Computed values

According to DFT-HSE06, BaAl₂O₄ (Ama2) has a calculated electronic band gap of 5.71 eV. Experimentally, BaAl2O4 (P63) has an optical gap of 6.5 eV (roughly, at 10 K, by ultraviolet excitation spectroscopy, on a powder). According to DFT-r2SCAN, NiSeS (P2₁3) has a calculated electronic band gap of 0.50 eV. At the DFT-r2SCAN level, CeCdF6 (Pmn21) shows a calculated electronic band gap of 2.66 eV. According to an optimally tuned hybrid with spin-orbit coupling, LiBaAgS₂ (I-4m2) has a calculated electronic band gap of 2.82 eV. According to DFT-r2SCAN, Sc₄Rh₇Al₆ (Im-3m) has a calculated electronic band gap of 0.00 eV. According to DFT-r2SCAN, CsTiI3 (P63/mmc) has a calculated electronic band gap of 0.87 eV. At the DFT-HSE06 level, Li₂PbSiS₄ (I-42m) shows a calculated electronic band gap of 3.07 eV. Experimentally, it has a band gap of 2.51 eV (tetragonal). At the DFT-HSE06 level, Rb₂CuTaS₄ (Fddd) shows a calculated electronic band gap of 2.97 eV. According to DFT-HSE06, BaThBi₂ (Fm-3m) has a calculated electronic band gap of 0.00 eV. At the DFT-HSE06 level, TiFeAlC (P4/nmm) shows a calculated electronic band gap of 0.00 eV. According to DFT-r2SCAN, NbSiP (P4/nmm) has a calculated electronic band gap of 0.00 eV. According to DFT-HSE06, MgAlPS (Pca2₁) has a calculated electronic band gap of 3.60 eV.